Computed values

Zn2SSe (space group P-4m2), neutral Zn vacancy, 32-atom cell, from the pure elements by DFT-PBE => formation enthalpy 3.53 eV
SnGe3SeSTe2 (space group Pm) by SevenNet-l3i5 (machine-learned potential) => highest Gamma-point phonon wavenumber of the calculated cell 232.4 cm^-1, enthalpy of mixing ΔH_mix from the Pm end members SnGe3Se2Te2 and SnGe3S2Te2 0.969 meV per atom
Cu (space group Fm-3m), neutral N interstitial, 27-atom cell, from the pure elements by PBE+D3 (remark: doubtful: it includes the strain energy of another functional's geometry) => formation enthalpy 2.43 eV
LaAu (space group Cmcm), (010) surface, 22.7 Å thick layer by SevenNet-0 (machine-learned potential) => surface energy σ 0.39 J m⁻²
A15 Nb3Ga (space group Pm-3n) by PW91 => density of states N(E) averaged over approximately E_F ± 0.4 eV 1.267 states/eV per atom
LiBiSeTe (space group Pmn2_1) by DFT-PBEsol => polycrystalline transverse sound velocity 1.504 km/s, θ_D from the mean sound velocity 166.9 K
Cd3MgS2Se2 (space group Cmm2), neutral Cd interstitial, 32-atom cell by DFT-r2SCAN => max. displacement of host atoms 0.384 Å
vacancy-ordered double perovskite Rb2WCl6 (space group Fm-3m), neutral Rb interstitial, 36-atom cell by DFT-PBE (remark: doubtful: the average over energy may be far from the value at the Fermi level itself, and can even change the other way) => density of states N(E) averaged over approximately E_F ± 0.4 eV 0.800 states/eV per atom
potassium bismuth disulfide (KBiS2) (space group R-3m) by DFT-PBE => atomic volume 27.9 Å³/atom [experiment: volume = 27.18 Å³/atom (293 K, diffraction)]
hexagonal-diamond germanium, substitutional antimony, 2.78% Sb doping, +1.5% biaxial strain in the (0001) plane by DFT-PBEsol => cell parameter a 4.068 Å, lattice constant c 6.612 Å, average distance from the dopant site to its 4 nearest neighbors 2.659 Å, relative change in mean atomic volume 0.637 %
Al4SbAs3 (space group P-43m) by DFT-r2SCAN => B_0 70 GPa
caesium silver indium chloride double perovskite by DFT-PBEsol => atomic volume 28.0 Å³/atom [experiment: volume = 28.68 Å³/atom (213 K, diffraction)]
ZrNbZn2 (space group Amm2), (010) surface, 7.9 Å film by optB88-vdW (remark: doubtful: it includes the strain energy of another functional's geometry) => surface energy σ 1.92 J m⁻²
Al2AsSb (space group R3m), (11-20) surface, 8.4 Å film by DFT-r2SCAN => electron affinity χ 4.11 eV
InGaS3 (space group R3c) by PET-OMat-S (machine-learned potential) => atomic volume 20.8 Å³/atom
BaPd2PSb (space group P4mm) by LAK (remark: doubtful) => density of states N(E) averaged over approximately E_F ± 0.4 eV 0.344 states/eV per atom
Ca2ZrTiO6 (space group I4/m) by r2SCANh => calculated band gap 4.30 eV
Sc2SeTe2 (space group R-3m), 2D form, 3-layer by optB88-vdW => calculated band gap 0.00 eV
Hf2CSi (space group Pmn2_1) by DFT-PBE => density of states N(E) averaged over approximately E_F ± 0.2 eV 0.438 states/eV per atom
HfTiN2 (space group Pmmn), (001) surface, 5.3 Å thick layer by DFT-PBE => calculated band gap 0.00 eV
In2SeS (space group R3m) by SevenNet-l3i5+D3(BJ) (machine-learned potential) => elastic stiffness constant C44 6.57 GPa
Cu2Al3 (space group P-3m1), (10-10) surface, 10.8 Å film by PBE+D3(BJ) (remark: doubtful: the k-mesh, or the interpolation on it, may be too coarse) => density of states N(E) averaged over approximately E_F ± 0.2 eV 0.377 states/eV per atom
HgZnO2 (space group P3m1), (11-20) surface, 5.1 Å thick layer by DFT-PBE => surface energy σ 0.32 J m⁻²
Ti2CN (space group R-3m), (10-10) surface, 5.2 Å film by DFT-PBEsol => density of states N(E) averaged over approximately E_F ± 0.2 eV 0.642 states/eV per atom
InGaS2 (space group R3m), neutral sulfur vacancy (next to 3 In), 28-atom supercell, referenced to the pure elements by PBE+D3(BJ) => formation enthalpy 1.90 eV
Cu4SbAs (space group P4mm), germanium substituting for arsenic, substituted fraction x = 1/4 by DFT-PBE => cell parameter a 3.932 Å, lattice constant c 6.051 Å, average distance from the dopant site to its 9 nearest neighbors 2.673 Å, relative change in mean atomic volume -0.240 %
MoPt2-type VNi2, (110) surface, 10.2 Å thick layer by PET-OMat-S (machine-learned potential) => surface energy σ 2.33 J m⁻²
MoNi, (001)-oriented slab, t_film ≈ 11 Å, surface ∥ parent {001}_tet, W replacing the outermost Mo by DFT-r2SCAN => magnetization M 0.41 μB/atom
NbMoN2 (space group P3m1) by PET-OMat-S (machine-learned potential) => elastic stiffness constant C44 220.5 GPa
Ga2AlAs3 (space group Imm2), (010) surface, 12.1 Å thick layer by DFT-PBEsol => electron affinity χ 4.26 eV
cesium silicofluoride (Cs2SiF6) (space group Fm-3m) by PET-OMAD-S (machine-learned potential) => atomic volume 19.2 Å³/atom [experiment: volume = 19.52 Å³/atom (diffraction)]
hafnium(IV) carbide (HfC) (space group P6_3mc) by MACE-MPA-0+D3(BJ) (machine-learned potential) => atomic volume 14.2 Å³/atom